DFT results

We ran r2SCAN+D3(BJ)-ATM on Ti substituting for Nb (next to 4 Nb and 12 V) in Nb3V8Mo [P3m1] (1 in 9) and found that its electronic density of states near the Fermi level (within about 0.4 eV) is 0.876 states/eV per atom.

When Sr2PtZn3Ge4 [P-4m2] is calculated with TM, the electronic density of states near the Fermi level (within about 0.4 eV) is 0.353 states/eV per atom.

When TaCuAl2 [P4/mmm] is calculated with SCAN, the electronic density of states near the Fermi level (within about 0.4 eV) is 0.263 states/eV per atom.

When molybdenum replacing niobium in Nb2Cr3Fe [R-3m] (1 in 8) is calculated with TM, the electronic density of states near the Fermi level (within about 0.4 eV) is 1.079 states/eV per atom, the near-EF spin polarization is 11.96 %, the M_tot per cell is 11.25 μB and the maximum local spin moment is 1.879 μB.

We ran HISS on a neutral tin vacancy defect (next to 6 S) in HfSnS2Te2 [P3m1] (36-atom cell) and found that its electronic density of states near the Fermi level (within about 0.4 eV) is 0.448 states/eV per atom.

When S substituting for P in YCo2SiP [I4mm] (1 in 5) is calculated with MS-B86bl, the electronic density of states near the Fermi level (within about 0.4 eV) is 0.504 states/eV per atom, the near-EF spin polarization is 28.47 %, the M_tot per cell is 5.351 μB and the maximum local spin moment is 0.615 μB.

When MgNi2AsO6 [R3] is calculated with MS-PBEl, the electronic density of states near the Fermi level (within about 0.4 eV) is 0.220 states/eV per atom, the near-EF spin polarization is 99.99 % and the maximum local spin moment is 1.454 μB.

When SnPt23Al8 [P4/mmm] is calculated with HSE06, the electronic density of states near the Fermi level (within about 0.4 eV) is 0.344 states/eV per atom.

When Ag5Al7 [P2/m] is calculated with LAK, the electronic density of states near the Fermi level (within about 0.4 eV) is 0.324 states/eV per atom.

We ran LDA on a neutral indium vacancy defect in RhPdCuIn [F-43m] (32-atom cell) and found that its electronic density of states near the Fermi level (within about 0.4 eV) is 0.695 states/eV per atom.

When Co3B [Pnma] is calculated with PBEsol, the electronic density of states near the Fermi level (within about 0.4 eV) is 1.071 states/eV per atom, the near-EF spin polarization is -54.13 % and the maximum local spin moment is 1.171 μB. In experiments on it, the ordered moment is 1.116 μB (for Co, saturation magnetization).

We ran optB88-vdW on arsenic replacing sulfur (next to 1 Hf and 2 Sn) in Hf2NbSnS8 [P2/m] (1 in 16) and found that its electronic density of states near the Fermi level (within about 0.4 eV) is 0.235 states/eV per atom.

We ran r2SCAN on Sr2IrPtSi2 [P-4m2] and found that its electronic density of states near the Fermi level (within about 0.4 eV) is 0.367 states/eV per atom.

We ran r2SCAN+SOC on Zr2In9 [P-3m1] and found that its electronic density of states near the Fermi level (within about 0.4 eV) is 0.413 states/eV per atom.

We ran r2SCAN on Sb substituting for Sn in AgSn2Bi [P21/m] (1 in 12) and found that its electronic density of states near the Fermi level (within about 0.4 eV) is 0.429 states/eV per atom.

When aluminum replacing silver in AgInSe2 [R-3m] (1 in 7) is calculated with PBEsol, the electronic density of states near the Fermi level (within about 0.4 eV) is 0.186 states/eV per atom.

We ran SG4 on aluminum replacing indium (11-fold site) in ScAuIn5 [P4/mmm] (1 in 20) and found that its electronic density of states near the Fermi level (within about 0.4 eV) is 0.457 states/eV per atom.

When substitutional lithium in bcc Mo (1 in 32) is calculated with LDA (remark: doubtful), the electronic density of states near the Fermi level (within about 0.4 eV) is 0.617 states/eV per atom.

We ran OFR2 on Sr2AuZn4Sn3 [P-4m2] and found that its electronic density of states near the Fermi level (within about 0.4 eV) is 0.339 states/eV per atom.

When Y4In3GaAl8 [I4/mmm] is calculated with r2SCAN, the electronic density of states near the Fermi level (within about 0.4 eV) is 0.330 states/eV per atom and the energy relative to the composition-weighted average of YGaAl2 and YInAl2 in their P4/mmm forms is 3.683 meV atom⁻¹.

We ran r2SCAN on a neutral Ca-on-Pd antisite (site 1 of 4) in BaCa3Pd8 [P3m1] (36-atom cell) and found that its electronic density of states near the Fermi level (within about 0.4 eV) is 0.358 states/eV per atom.

We ran PBEsol on V2Pd3 [I4/mmm] and found that its electronic density of states near the Fermi level (within about 0.4 eV) is 0.969 states/eV per atom.

When bismuth replacing silicon (next to 6 Ni, 1 Ru and 6 Si) in RuNi3Si4 [R3] (1 in 16) is calculated with r2SCAN, the electronic density of states near the Fermi level (within about 0.4 eV) is 0.322 states/eV per atom.

When gallium replacing aluminum (site 4 of 4) in Ag3Al4 [R3m] (1 in 16) is calculated with r2SCAN (remark: doubtful), the electronic density of states near the Fermi level (within about 0.4 eV) is 0.264 states/eV per atom.